HSE06 predicts that RbKPdBr4 (Pmmm) (at 1.5 GPa) has an a-axis lattice constant of 4.307 Å, a length of lattice vector b of 7.266 Å, a unit cell dimension c of 7.452 Å, a density ρ of 3.921 g/cm^3, a nearest-neighbor distance averaged over all atoms of 2.710 Å and a shortest K–neighbor distance in the first coordination shell of 3.341 Å.

r²SCAN gives cubic PdSi2 (palladium silicide) (Fm-3m) an a-axis lattice constant of 5.773 Å, a density ρ of 5.613 g/cm^3, a nearest-neighbor distance averaged over all atoms of 2.500 Å and an average distance from Pd to its 8 nearest neighbors of 2.500 Å.

r²SCAN gives rhombohedral Ba2PdCuAl6 intermetallic (R-3m) an a-axis lattice constant of 6.631 Å, a unit cell dimension c of 17.93 Å, a density ρ of 4.425 g/cm^3 and a nearest-neighbor distance averaged over all atoms of 2.707 Å.

PBEsol gives GdTaO4 (P2/c) an a-axis lattice constant of 5.149 Å, a length of lattice vector b of 5.474 Å, a unit cell dimension c of 5.331 Å, a density ρ of 8.956 g/cm^3, a nearest-neighbor distance averaged over all atoms of 1.981 Å and a conventional unit cell angle β of 96.95 deg. In experiments on it, a = 5.17 Å (on the paper's own axes).

HSE06 gives hexagonal RbScO2 (rubidium scandium oxide) (P63/mmc) (at p = 3 GPa) an a-axis lattice constant of 3.223 Å, a unit cell dimension c of 12.65 Å, a density ρ of 4.742 g/cm^3, a nearest-neighbor distance averaged over all atoms of 2.309 Å, a shortest Sc–neighbor distance in the first coordination shell of 2.146 Å and a maximum first-shell Sc–neighbour separation r_max of 2.146 Å. In experiments on RbScO2 (β, P63/mmc) at ambient pressure, a = 3.25, c = 12.79 Å (X-ray diffraction).

r²SCAN gives CuZr2 (C2/m) (at 5 GPa) an a-axis lattice constant of 10.44 Å, a length of lattice vector b of 3.206 Å, a unit cell dimension c of 8.059 Å, a density ρ of 7.295 g/cm^3, a nearest-neighbor distance averaged over all atoms of 2.626 Å and a shortest Zr–neighbor distance in the first coordination shell of 2.661 Å.

r²SCAN predicts that B4 zinc oxide (ε_[11-20] = +1%, uniaxial) has an a-axis lattice constant of 3.232 Å, a unit cell dimension c of 5.197 Å, a density ρ of 5.707 g/cm^3, a nearest-neighbor distance averaged over all atoms of 1.972 Å, a shortest Zn–neighbor distance in the first coordination shell of 1.972 Å and a maximum first-shell Zn–neighbour separation r_max of 1.980 Å. When unstrained ZnO (P63mc) is measured, a = 3.25, c = 5.206 Å. When unstrained ZnO (hexagonal, P63mc) is measured, the density is 5.66 g/cm³.

r²SCAN gives trigonal TiNbNi2Zn2 intermetallic (P-3m1) an a-axis lattice constant of 4.254 Å, a unit cell dimension c of 5.114 Å, a density ρ of 8.058 g/cm^3 and a nearest-neighbor distance averaged over all atoms of 2.490 Å.

r²SCAN predicts that rhombohedral Zr3N (zirconium nitride) (R-3c) has an a-axis lattice constant of 5.671 Å, a unit cell dimension c of 15.73 Å, a density ρ of 6.544 g/cm^3 and a nearest-neighbor distance averaged over all atoms of 2.266 Å.

r²SCAN gives monoclinic In5GaAs2Bi4 (C2) an a-axis lattice constant of 14.49 Å, a length of lattice vector b of 6.459 Å, a unit cell dimension c of 9.117 Å, a density ρ of 6.682 g/cm^3, a nearest-neighbor distance averaged over all atoms of 2.692 Å and a conventional unit cell angle β of 108.3 deg.

r²SCAN predicts that trigonal GaIn2N2As (P3m1) has an a-axis lattice constant of 3.681 Å, a unit cell dimension c of 9.080 Å, a density ρ of 6.271 g/cm^3 and a nearest-neighbor distance averaged over all atoms of 2.133 Å.

r²SCAN gives tetragonal Mg3BN3 (magnesium boron nitride) (P4/mmm) an a-axis lattice constant of 3.077 Å, a unit cell dimension c of 7.845 Å, a density ρ of 2.811 g/cm^3, a nearest-neighbor distance averaged over all atoms of 1.749 Å, a shortest Mg–neighbor distance in the first coordination shell of 2.016 Å and a maximum first-shell Mg–neighbour separation r_max of 2.248 Å. In the lab, Mg3BN3 (hexagonal, Mg3BN3(I), low-pressure phase, P63/mmc) shows a density of 2.4 g/cm³ (calculated from lattice parameters).

r²SCAN predicts that orthorhombic GaMg2PN4 (Pmn21) ((001) biaxial strain, ε = -1.6%) has an a-axis lattice constant of 6.046 Å, a length of lattice vector b of 5.543 Å, a unit cell dimension c of 5.122 Å, a density ρ of 3.973 g/cm^3, a nearest-neighbor distance averaged over all atoms of 1.773 Å and a shortest N–neighbor distance in the first coordination shell of 1.639 Å.

r²SCAN predicts that monoclinic Cu2Te2S (C2/m) has an a-axis lattice constant of 16.73 Å, a length of lattice vector b of 3.953 Å, a unit cell dimension c of 6.857 Å, a density ρ of 6.076 g/cm^3, a nearest-neighbor distance averaged over all atoms of 2.394 Å and a conventional unit cell angle β of 92.86 deg.

HSE06 predicts that rhombohedral CdPb4STe4 (R-3m) has an a-axis lattice constant of 4.468 Å, a unit cell dimension c of 54.62 Å, a density ρ of 7.827 g/cm^3, a nearest-neighbor distance averaged over all atoms of 3.117 Å, a shortest S–neighbor distance in the first coordination shell of 3.030 Å and a maximum first-shell S–neighbour separation r_max of 3.030 Å.

r2SCAN+D3(BJ) gives monoclinic GaInSSe (Cm) an a-axis lattice constant of 10.96 Å, a length of lattice vector b of 3.812 Å, a unit cell dimension c of 4.843 Å, a density ρ of 5.162 g/cm^3, a nearest-neighbor distance averaged over all atoms of 2.455 Å and a conventional unit cell angle β of 109.9 deg.